formula & functional & volume [Å³/atom] & measured \\
\hline
cubic Fe$_3$O$_4$ & r2SCAN & 10.4 & volume = 10.56 Å³/atom (diffraction) \\
GaSb-I & MS2 & 28.8 & - \\